{"formula": "BaPbAsI", "sg": "Pmm2", "xc": "PBEsol", "formation energy [eV per atom]": -0.7}
{"formula": "SiCO4", "sg": "C2", "xc": "SevenNet-0 (machine-learned potential)", "volume [Å³ per atom]": 11}
{"formula": "VIn3O6", "sg": "R3", "xc": "PBE+U", "net magnetic moment [μB per atom]": 0.2}
{"formula": "GaY5N6", "sg": "Amm2", "xc": "r2SCAN", "mean electron effective mass [electron masses]": 0.32}
{"formula": "AlGa2N3", "sg": "Cc", "case": "uniaxial strain ε = -1% along [100]", "xc": "PBEsol", "volume [Å³ per atom]": 11}
{"formula": "TlGaPAs", "sg": "Pmm2", "case": "under biaxial strain of +0.75% in the (001) plane", "xc": "PBEsol", "lowest optical phonon at the zone centre (negative if imaginary) [cm⁻¹]": 49.02}
{"formula": "ordered MoSe1.5Te0.5", "sg": "Imm2", "case": "biaxially strained by +1.5% in the (010) plane, cell otherwise fixed", "xc": "PBE+D3(BJ)", "energy relative to the unstrained cell [meV/atom]": 5.546, "mean in-plane stress, positive in tension [GPa]": 2.904}
{"formula": "TiMoSeTe3", "case": "nanosheet, fixed WMoSeTe3 cell", "xc": "PBEsol", "density of states within about 0.2 eV of the Fermi level [states/eV per atom]": 0.733}
{"formula": "BiVO4", "sg": "Cmmm", "xc": "SevenNet-l3i5 (machine-learned potential)", "volume [Å³ per atom]": 13, "measured": "BiVO4 (Pbcn): volume = 13.46 Å³/atom (diffraction)"}
{"formula": "Ni2GaBi", "sg": "Pmc21", "case": "-1.2% uniaxial strain along [001]", "xc": "LDA", "volume [Å³ per atom]": 15}
{"formula": "HfZrCrN3", "sg": "Imm2", "xc": "r2SCAN", "remark": "doubtful", "density of states within about 0.2 eV of the Fermi level [states/eV per atom]": 0.416}
{"formula": "CsScBr2Cl", "sg": "P4/mmm", "case": "biaxially strained by +2.25% in the (110) plane, cell otherwise fixed", "xc": "r2SCAN", "density of states within about 0.2 eV of the Fermi level [states/eV per atom]": 0.582}
{"formula": "Ba3In2O6", "sg": "I4/mmm", "xc": "PBE", "volume [Å³ per atom]": 18, "measured": "volume = 17.29 Å³/atom (diffraction)"}
{"formula": "rutile ZnF2", "sg": "P42/mnm", "xc": "rSCAN", "calculated smallest direct gap [eV]": 4.179, "measured": "band gap = 7.0 eV"}
{"formula": "Au", "sg": "Fm-3m", "xc": "WC", "elastic constant C44 [GPa]": 35.06, "Poisson's ratio (Hill average)": 0.435, "longitudinal speed of sound in a polycrystal [km/s]": 3.283, "transverse speed of sound in a polycrystal [km/s]": 1.112, "elastic Debye temperature [K]": 146.1, "measured": "C44 = 42 GPa (cubic, single crystal, 296.5 K), Poisson's ratio = 0.42 (fcc, as drawn), longitudinal speed of sound = 3240 m/s (293 K, hard drawn), transverse speed of sound = 1.19 km/s (polycrystal), Debye temperature = 165 K (fcc, 0 K, calorimetric)"}
{"formula": "rock-salt NaF", "sg": "Fm-3m", "case": "+1% uniaxial strain along [110]", "xc": "MACE-MPA-0 (machine-learned potential)", "remark": "without LO-TO splitting", "highest zone-center phonon frequency [cm⁻¹]": 208, "measured": "unstrained NaF (Fm-3m): highest zone-centre phonon = 250.5 cm⁻¹"}
{"formula": "NiAs-type PtBi", "xc": "PBEsol", "density [g/cm³]": 14.84, "mean distance to the nearest neighbour [Å]": 2.804, "lattice constant a [Å]": 4.366, "lattice constant c [Å]": 5.480, "mean distance from the Bi site to its 6 nearest neighbours [Å]": 2.869, "measured": "a = 4.315, c = 5.49 Å (NiAs type)"}
{"formula": "ScBa2TaO6", "sg": "P4/mmm", "case": "P4/mmm ordered phase, 67% dissimilar pairs", "xc": "r2SCAN", "remark": "doubtful: it includes the strain energy of another functional's geometry", "formation energy [eV per atom]": -3.5}
{"formula": "In4GaAlN6", "sg": "Cm", "xc": "r2SCAN", "hole mass (harmonic mean over directions) [m_e]": 0.264}
{"formula": "ellisite (Tl3AsS3)", "xc": "SevenNet-l3i5 (machine-learned potential)", "volume [Å³ per atom]": 29, "measured": "volume = 26.41 Å³/atom (diffraction)"}
{"formula": "MgZn3O4", "sg": "Amm2", "xc": "PBEsol", "longest distance from O to its first shell of neighbours [Å]": 1.985}
{"formula": "La2AsN", "sg": "P4/mmm", "xc": "HSE03", "calculated band gap [eV]": 0.0}
{"formula": "Co3Cu5", "sg": "P2/m", "xc": "PBE", "net magnetic moment [μB per atom]": 0.6}
{"formula": "hexagonal close-packed Rh", "xc": "PET-MAD-S 1.6 (machine-learned potential)", "volume [Å³ per atom]": 14, "measured": "Rh (Fm-3m): volume = 13.75 Å³/atom (diffraction)"}
{"formula": "ordered PbSe0.5Te0.5", "sg": "R-3m", "xc": "PBE", "calculated band gap [eV]": 0.6, "measured": "PbSe0.5Te0.5 (alloy, Fm-3m): band gap = 0.3 eV (300 K, optical gap)"}
{"formula": "BN", "sg": "Fmm2", "xc": "rev-vdW-DF2", "lattice constant a [Å]": 2.512, "lattice constant b [Å]": 6.558, "lattice constant c [Å]": 4.344, "density [g/cm³]": 2.303, "mean distance to the nearest neighbour [Å]": 1.449, "shortest distance from N to its first shell of neighbours [Å]": 1.449, "measured": "BN (phase not stated): density = 2.27 g/cm³ (theoretical full density, non-cubic form)"}
{"formula": "BaSrZrSnO6", "sg": "Pmmm", "xc": "rigid-ion Morse (force field)", "volume [Å³ per atom]": 14}
{"formula": "In2SbBi", "sg": "P4mm", "case": "at p = 1.5 GPa", "xc": "PBE+D3(BJ)", "volume [Å³ per atom]": 28}
{"formula": "Cs2LiCoF6", "sg": "R-3m", "xc": "r2SCAN", "remark": "doubtful: the run may have ended in a false, metastable or unconverged electronic or spin state", "largest spin moment on one atom [μB]": 3.114}
{"formula": "L12 ScIr3", "sg": "Pm-3m", "xc": "optB86b-vdW", "Poisson's ratio (Hill average)": 0.295, "longitudinal speed of sound in a polycrystal [km/s]": 4.992, "transverse speed of sound in a polycrystal [km/s]": 2.690, "elastic Debye temperature [K]": 361.6}
{"formula": "cubic TiS2", "sg": "Fd-3m", "case": "at p = 8 GPa", "xc": "GFN1-xTB (tight binding)", "remark": "without LO-TO splitting", "highest zone-center phonon frequency [cm⁻¹]": 394}
{"formula": "InGaAl2Sb4", "sg": "P-4m2", "case": "-1% uniaxial strain along [110]", "xc": "PBE+D3(BJ)", "remark": "doubtful: the gap is so narrow that the bands may be inverted", "mean electron effective mass [electron masses]": 0.03}